## titanium orthosilicate (TiSiO₄) in No. 186, constrained to the SnSiO₄ lattice
r²SCAN+rVV10 results
calculated band gap: 4.08 eV

## cubic BZO in No. 221, under biaxial strain of +2.4% in the (110) plane, other dimensions fixed
PBE results
calculated band gap: 2.94 eV
experiment: unstrained BaZrO3 (cubic perovskite, Pm-3m): band gap 5.3 eV

## α-quartz silicon dioxide in No. 154, under 4.5 GPa
HSE06@PBE results
calculated band gap: 8.21 eV
experiment: SiO2 (quartz, P3121) at ambient pressure: band gap 9.0 eV (approximate)

## NiAs-type CrSb in P63/mmc, spins alternating (10-10) planes
PBEsol results
calculated band gap: 0.00 eV
experiment: CrSb (P63/mmc): band gap 0 eV (metallic, no gap)